DFT results

crystal; space group; theory; bulk modulus [GPa]; measured
Ba2SrVO4N; P21/c, no. 14; r²SCAN; 78; -
NiCu2N; P4/mmm, no. 123; r²SCAN; 137; -
CaAg2ZrO4; P2/c, no. 13; r²SCAN; 107; -
HfZr2N4; Cmcm; r²SCAN; 238; -
Ca2ScO3; Immm, no. 71; r²SCAN; 138; -
ThTaN3; Pm-3m, no. 221; r²SCAN; 259; -
Ti6ZnSb; Pm-3, no. 200; r2SCAN+rVV10; 115; -
Pa2SnO6; Cmcm, no. 63; r²SCAN; 51; -
YPt; P63/mmc; GGA-PBEsol; 110; -
Sc2B3C; Cmcm, no. 63; r²SCAN; 177; -
GdCu16Cd8Sn7Te23S8I; P1, no. 1; r2SCAN+rVV10; 53; -
LaNd6BiO12; R-3, no. 148; r2SCAN+rVV10; 130; -
Al3BO6; Pnma; r2SCAN+rVV10; 234; -
Sc2SnS4; Cmcm, no. 63; r²SCAN; 63; -
GeSiO4; C2, no. 5; r²SCAN; 42; -
ZnTiN2; P21, no. 4; r2SCAN+rVV10; 170; -
Sc4ZrN5; Cmmm; r²SCAN; 226; -
NaLi2TaO4; C2/c, no. 15; r²SCAN; 77; -
Cs2Pd3Se4; Fmmm, no. 69; r²SCAN; 21; -
NaPaO3; R3c, no. 161; r²SCAN; 100; -
PbBe2BPO7; Pc, no. 7; r²SCAN; 77; -
La3ZnGaS7; P63, no. 173; r2SCAN+rVV10; 63; -
Ca11CdW2O12F12; P1, no. 1; r2SCAN+rVV10; 106; -
HgZn2Be3Te6; Pmc21, no. 26; r²SCAN; 52; -
Hf2Si2TeSe; P4mm, no. 99; r2SCAN+rVV10; 66; -
NiOs9Cu6Zn2H2; P3m1, no. 156; r²SCAN; 238; -
MgTa2O6; Pbcn, no. 60; r²SCAN; 184; MgTa2O6 (P42/mnm): bulk modulus = 205.8 GPa (powder, high-pressure synchrotron X-ray diffraction)
PdAuO2; Pmmm, no. 47; r²SCAN; 161; -
CuZn2AlS4; Pmn21, no. 31; r²SCAN; 82; -
Cu5Zr12N18; P-62m, no. 189; r²SCAN; 179; -
SrSc2Sn2Se; Pmmn; r2SCAN+rVV10; 65; -
LiNiBi; Pnma, no. 62; r2SCAN+rVV10; 56; -